{"formula": "Na3UTi2S6", "sg": "C2/m", "xc": "r2SCAN", "U-projected spin moment magnitude from a calculation with spin-orbit coupling [μ_B]": 1.94, "Ti-projected spin moment magnitude from a calculation with spin-orbit coupling [μ_B]": 1.02}
{"formula": "Sr2PdO4", "sg": "Pbam", "xc": "r2SCAN", "shear elastic modulus [GPa]": 51.2, "Young modulus [GPa]": 132, "Poisson ratio": 0.29, "ρ [g cm⁻³]": 5.78, "bulk modulus [GPa]": 105, "universal elastic anisotropy (A_U)": 0.45}
{"formula": "Hf2Cu3Ga4", "sg": "Cmce", "xc": "r2SCAN", "plasma energy ħω_p [eV]": 3.87, "r.m.s. Fermi speed [×10⁵ m/s]": 5.42, "ρλ [×10⁻¹⁶ Ω m²]": 18.9, "lowest Drude plasma frequency [eV]": 3.16, "plasma frequency along the direction where it is highest [eV]": 4.53, "resistivity × MFP along the best axis [×10⁻¹⁶ Ω m²]": 14.0}
{"formula": "Mo2SBr2", "sg": "Cmcm", "xc": "r2SCAN+rVV10", "calculated smallest direct band-gap energy E_g,dir [eV]": 1.20, "observed": "band gap = 1.64 eV (single crystal, 298 K, cleaved surface, p-type, scanning tunneling spectroscopy)"}
{"formula": "C12H13ClN2O3", "sg": "P2_1", "xc": "r2SCAN+rVV10", "2p orbital population per C atom (occupied states)": 2.8, "centroid of the occupied C 2p PDOS (E_VBM = 0) [eV]": -4.39, "1s orbital population per H atom (occupied states)": 0.7, "centroid of the occupied H 1s PDOS (E_VBM = 0) [eV]": -4.81, "2p orbital population per O atom (occupied states)": 4.2, "centroid of the occupied O 2p PDOS (E_VBM = 0) [eV]": -4.69}
{"formula": "Mn3Pt4Ga", "sg": "I4/mmm", "xc": "r2SCAN", "Bader volume averaged over Mn sites [Å3]": 10.1, "Bader volume averaged over Pt sites [Å3]": 19.1, "Bader volume averaged over Ga sites [Å3]": 11.0}
{"formula": "LiIn2AsSe2", "sg": "I-4m2", "xc": "r2SCAN+rVV10", "magnitude of the In quadrupole coupling constant [MHz]": 60.3, "highest nuclear quadrupole resonance frequency of indium [MHz]": 9.32, "EFG tensor eigenvalue V_zz for As [×10²¹ V/m²]": 1.03, "η_Q(As)": 0.00, "magnitude of the As quadrupole coupling constant [MHz]": 7.76, "highest nuclear quadrupole resonance frequency of arsenic [MHz]": 3.88}
{"formula": "CaLa3Rh", "sg": "Pm-3m", "xc": "r2SCAN", "400–700 nm absorption cross section per volume of a sphere in water in the small-particle limit [μm²/μm³]": 26, "700–1350 nm absorption cross section per volume of a sphere in water in the small-particle limit [μm²/μm³]": 7.3}
{"formula": "Ti3CrNi12", "sg": "P4/mmm", "xc": "r2SCAN", "shortest Ti–Ni bond length [angstrom]": 2.50, "shortest Cr–Ni bond length [angstrom]": 2.51, "smallest nickel–nickel separation d_min [angstrom]": 2.51}
{"formula": "K7TaAs4", "sg": "Pmn21", "xc": "r2SCAN+rVV10", "volume [Å3/atom]": 31.6, "observed": "volume = 32.23 Å³/atom (diffraction)"}
{"formula": "SrMg4Ni", "sg": "Pmma", "xc": "r2SCAN", "EFG tensor eigenvalue V_zz for Sr [×10²¹ V/m²]": 2.66, "η_Q(Sr)": 0.65, "magnitude of the Sr quadrupole coupling constant [MHz]": 19.6, "highest nuclear quadrupole resonance frequency of strontium [MHz]": 3.15, "EFG tensor eigenvalue V_zz for Ni [×10²¹ V/m²]": -1.38, "η_Q(Ni)": 0.23}
{"formula": "La2Y2CSb2", "sg": "I4/mmm", "xc": "r2SCAN+rVV10", "L* value": 65, "colour parameter a*": -2, "colour coordinate b*": -4, "chroma (C*_ab)": 4}
{"formula": "Zr2Zn3Al", "sg": "P6_3/mmc", "xc": "r2SCAN", "magnitude of the Zn quadrupole coupling constant [MHz]": 13.2, "highest nuclear quadrupole resonance frequency of zinc [MHz]": 3.90, "EFG tensor eigenvalue V_zz for Al [×10²¹ V/m²]": 1.45, "η_Q(Al)": 0.03, "magnitude of the Al quadrupole coupling constant [MHz]": 5.14, "highest nuclear quadrupole resonance frequency of aluminum [MHz]": 1.54}
{"formula": "Fe3Co3Ga2", "sg": "Pmmm", "xc": "r2SCAN", "L* value": 79, "colour parameter a*": 0.00, "colour coordinate b*": 4, "chroma (C*_ab)": 4}
{"formula": "Ag5Au6Ge", "sg": "Immm", "xc": "r2SCAN", "reflectance at a wavelength of 450 nm [%]": 54, "reflectance at a wavelength of 550 nm [%]": 72, "reflectance at a wavelength of 633 nm [%]": 78, "reflectance at a wavelength of 650 nm [%]": 79}
{"formula": "Zr2NbC2", "sg": "C2/m", "xc": "r2SCAN", "ε_1 at 633 nm": 2.9, "optical dielectric constant (imaginary part, 633 nm)": 13}
{"formula": "NiRh5Ga6", "sg": "C2/m", "xc": "r2SCAN", "imaginary part of the dielectric constant due to interband transitions at 0.5 eV": 65, "imaginary part of the dielectric constant due to interband transitions at 0.75 eV": 35, "imaginary part of the dielectric constant due to interband transitions at 1 eV": 21, "imaginary part of the dielectric constant due to interband transitions at 1.25 eV": 18, "imaginary part of the dielectric constant due to interband transitions at 1.5 eV": 15, "imaginary part of the dielectric constant due to interband transitions at 2 eV": 13}
{"formula": "MnRhAu2", "sg": "P4/mmm", "xc": "r2SCAN", "Bader volume averaged over Mn sites [Å3]": 10.7, "Bader volume averaged over Rh sites [Å3]": 16.2, "Bader volume averaged over Au sites [Å3]": 18.1}
{"formula": "La4RhTe2Se", "sg": "P2/m", "xc": "r2SCAN+rVV10", "400–700 nm absorption cross section per volume of a sphere in water in the small-particle limit [μm²/μm³]": 12, "700–1350 nm absorption cross section per volume of a sphere in water in the small-particle limit [μm²/μm³]": 11}
{"formula": "Tl3GdBr6", "sg": "P21/c", "xc": "r2SCAN+rVV10", "4p orbital population per Br atom (occupied states)": 5.4, "centroid of the occupied Br 4p PDOS (E_VBM = 0) [eV]": -1.63}
{"formula": "Hg2Sn3S8", "sg": "C2/m", "xc": "r2SCAN+rVV10", "centroid of the occupied S 3p PDOS (E_VBM = 0) [eV]": -2.20}
{"formula": "GdCd4O(BO3)3", "sg": "Cm", "xc": "r2SCAN", "density of states effective mass for electrons [m0]": 0.40, "N_C (300 K) [cm^-3]": 6.4e+18, "ΔE to next CB (same spin) [eV]": 1.84, "valence-band hole effective mass [m0]": 2.9, "valence band DOS mass [m0]": 3.4, "effective density of states in the valence band at 300 K [cm^-3]": 1.6e+20}
{"formula": "RbMgBi", "sg": "P4/nmm", "xc": "r2SCAN shifted to the HSE06 gap + spin-orbit coupling", "static refractive index n(0)": 3.07, "high-frequency dielectric constant": 9.42, "n at 589 nm": 3.47, "Δn (long-wavelength limit)": 0.214, "birefringence value (Δn) at λ = 589 nm": 0.136, "threshold energy for direct absorption of 1 per micrometer [eV]": 0.65}
{"formula": "IrBiP", "sg": "P2_1/c", "xc": "r2SCAN", "EFG tensor eigenvalue V_zz for Bi [×10²¹ V/m²]": 20.5, "η_Q(Bi)": 0.81, "magnitude of the Bi quadrupole coupling constant [MHz]": 209, "highest nuclear quadrupole resonance frequency of bismuth [MHz]": 32.9, "EFG tensor eigenvalue V_zz for P [×10²¹ V/m²]": -4.47, "η_Q(P)": 0.27}